Calculated properties

formula & symmetry & system & measured & functional & computed minimum direct band gap [eV] \\
\hline
β-Ga2Se3 & Cc & at the r2SCAN geometry & band gap = 1.98 eV (β, 300 K, electrical) & B3LYP & 2.36 \\
orthorhombic perovskite SrHfO3 & Pnma & - & SrHfO3 (Pnma): band gap = 6.1 eV (film, spectroscopic ellipsometry) & r2SCANh & 5.67 \\
hexagonal perovskite Ba5Ta4O15 & - & - & - & HSE06, corrected for spin-orbit coupling & 4.56 \\
ZrNiSn half-Heusler & - & - & smallest direct gap = 1.0 eV (half-Heusler, single crystal, optical reflectivity with Kramers-Kronig analysis) & HSE06, corrected for spin-orbit coupling & 1.08 \\
ScSI & Pmmn & geometry: r2SCAN-rVV10 & - & an optimally tuned hybrid with spin-orbit coupling & 3.57 \\
cubic SrF2 & Fm-3m & on the r2SCAN structure & - & an optimally tuned hybrid with spin-orbit coupling & 12.15 \\
rock-salt CaO & Fm-3m & on the r2SCAN structure & smallest direct gap = 6.88 eV (NaCl type, single crystal, 2 K, direct gap at X point) & HSE & 5.73 \\
Cs2Hg6S7 & P42nm & - & band gap = 1.63 eV (single crystal, direct, undoped) & vdW-DF2 & 0.46 \\
LiAl(PO4)(OH) & P-1 & - & - & r2SCANh & 7.80 \\
SrMg3SiN4 & I4_1/a & - & - & vdW-DF2 & 2.78 \\
pyrophanite (MnTiO3) & R-3 & - & - & PBE0 & 4.54 \\
La3LuSe6 & Pnnm & geometry: r2SCAN-rVV10 & band gap = 1.26 eV (powder, diffuse reflectance) & G0W0 from r2SCAN, plus r2SCAN's shift by spin-orbit coupling & 1.32 \\